We ran DFT (r2SCAN) on TiSnGe2O8 in Immm and found that its mean atomic volume is 10.3 Å^3/atom.

When Cr2In4Se7S in Cm is calculated with DFT (PBEsol), the mean atomic volume is 24.1 Å^3/atom.

We ran DFT (PBEsol) on Mg5In4Al in P4/mmm and found that its mean atomic volume is 21.8 Å^3/atom.

We ran PET-OMAD-S (machine-learned potential) on Ga2AlTe4 in I-42m and found that its mean atomic volume is 31.1 Å^3/atom.

When La5PSe4 in I4/mmm is calculated with r2SCAN+rVV10, the mean atomic volume is 28.0 Å^3/atom.

We ran r2SCAN+D3(BJ)-ATM+SOC on Nb2Ru in Fmmm and found that its mean atomic volume is 16.4 Å^3/atom.

When Ca2SnSiO6 in C2/m is calculated with hybrid DFT (HSE06), the mean atomic volume is 10.7 Å^3/atom.

We ran DFT (r2SCAN) on Cd4Zn2S3Te3 in Cm and found that its mean atomic volume is 27.8 Å^3/atom.

We ran SG4 on CaCdGe in P4/nmm and found that its mean atomic volume is 23.1 Å^3/atom.

When ScInGaAl2N5 in C2221 is calculated with hybrid DFT (HSE06), the mean atomic volume is 12.3 Å^3/atom.

We ran SevenNet-l3i5 (machine-learned potential) on HfZr2Ag in P4/mmm and found that its mean atomic volume is 21.7 Å^3/atom.

We ran DFT (r2SCAN) on Ti3NbRu4 in P4/mmm and found that its mean atomic volume is 14.7 Å^3/atom.

We ran SevenNet-0 (machine-learned potential) on YAgS2 in P-42_1m and found that its mean atomic volume is 22.3 Å^3/atom.

When Cd2SiGeO6 in R3 is calculated with MACE-MPA-0 (machine-learned potential), the mean atomic volume is 11.3 Å^3/atom.

When Sc5AgSeS7 in R3m is calculated with hybrid DFT (HSE06), the mean atomic volume is 22.5 Å^3/atom.

When boron nitride in P-6m2 is calculated with r2SCAN+rVV10, the mean atomic volume is 8.8 Å^3/atom. When BN (F-43m) is measured, the volume is 5.91 Å³/atom (diffraction).

We ran SevenNet-0 (machine-learned potential) on Hf2CSn in R3m and found that its mean atomic volume is 17.5 Å^3/atom.

We ran B3LYP on CdZnHg2STe3 in Amm2 and found that its mean atomic volume is 32.9 Å^3/atom.

When Sc4RuCo in I422 is calculated with DFT (PBEsol), the mean atomic volume is 18.6 Å^3/atom.

We ran DFT (PBEsol) on Zr3Co3Zn2Hg in Amm2 and found that its mean atomic volume is 15.5 Å^3/atom.

We ran DFT (PBEsol) on CaHfN2 in R-3m and found that its mean atomic volume is 12.8 Å^3/atom.

When Ir4P3N5 in P1 is calculated with DFT (r2SCAN), the mean atomic volume is 11.4 Å^3/atom.

We ran r2SCAN+rVV10 on ZrNbIr10 in C2/m and found that its mean atomic volume is 14.8 Å^3/atom.

When PdNi5 in P-3m1 is calculated with MEAM (force field), the mean atomic volume is 11.8 Å^3/atom.